* Sc2In2Te3Se in #166: r²SCAN average volume per atom 29.7 Å³/atom
* MgCd2Sb2 in #164: r²SCAN+rVV10 average volume per atom 26.3 Å³/atom
* rock-salt lead selenide: r²SCAN average volume per atom 29.5 Å³/atom [experiment: volume 28.71 Å³/atom (diffraction)]
* K3Ag in #12: r²SCAN average volume per atom 55.2 Å³/atom
* chalcopyrite zinc germanium nitride: HSE06 average volume per atom 11.3 Å³/atom [experiment: ZnGeN2 (Pna21): volume 11.40 Å³/atom (diffraction)]
* CaMo6S8 in #2: r²SCAN average volume per atom 18.8 Å³/atom
* Sn3Te2Se in #62: r²SCAN+rVV10 average volume per atom 30.6 Å³/atom
* SrIn2SbAs in #164: HSE06+D3 average volume per atom 29.5 Å³/atom
* Zn2SiS2 in #160: r²SCAN average volume per atom 19.8 Å³/atom
* InNb6S8 in #147: r²SCAN average volume per atom 18.4 Å³/atom
* In2MoS2 in #194: vdW-DF-cx average volume per atom 21.4 Å³/atom
* Nb3Bi in Pm-3n: PBEsol average volume per atom 18.7 Å³/atom
* HfTiO4 (hafnium titanate) in #141: r²SCAN+U average volume per atom 12.2 Å³/atom
* Cu4Sn3Ge in #187: r²SCAN average volume per atom 17.8 Å³/atom
* Tc11Ge in #25, NSP calculation: r²SCAN average volume per atom 14.2 Å³/atom
* Sr4Re6O19 in #201: r²SCAN average volume per atom 13.6 Å³/atom
* anti-B-sesquioxide-type Mg3N2 in C2/m: r²SCANh average volume per atom 11.4 Å³/atom
* Na2Zn12Al5 in #166: r²SCAN average volume per atom 16.2 Å³/atom
* Mg2AlVO6 in #146: r²SCAN average volume per atom 9.6 Å³/atom
* SrCaSnSiO4I2 in P-1: r²SCAN average volume per atom 23.3 Å³/atom
* C2H2B3N3 in #160: r²SCAN+rVV10 average volume per atom 7.8 Å³/atom
* CdZnSi2As4 in I-42m: r²SCAN average volume per atom 22.7 Å³/atom
* LaSn3As4 in #166: r²SCAN average volume per atom 25.5 Å³/atom
* Cs11In2O6 in #14: r²SCAN average volume per atom 44.0 Å³/atom
* Ni3H2Se in #129: PBEsol average volume per atom 9.8 Å³/atom
* Cu9Cd3SnSb3S13 in #1: HSE06 average volume per atom 20.9 Å³/atom
* CaPtHf2O6 in #65: r²SCAN average volume per atom 12.9 Å³/atom
* MnCN2 (manganese carbodiimide) in #194: r²SCAN average volume per atom 11.3 Å³/atom
* TlCoPO4 in #4: r²SCAN+U average volume per atom 15.2 Å³/atom
* SiSF8 in #146: r²SCAN+rVV10 average volume per atom 20.7 Å³/atom
* BaTi2SnO6 in #160: r²SCANh average volume per atom 12.8 Å³/atom
* rutile vanadium dioxide in #136: r²SCAN average volume per atom 9.7 Å³/atom [experiment: volume 9.77 Å³/atom (diffraction)]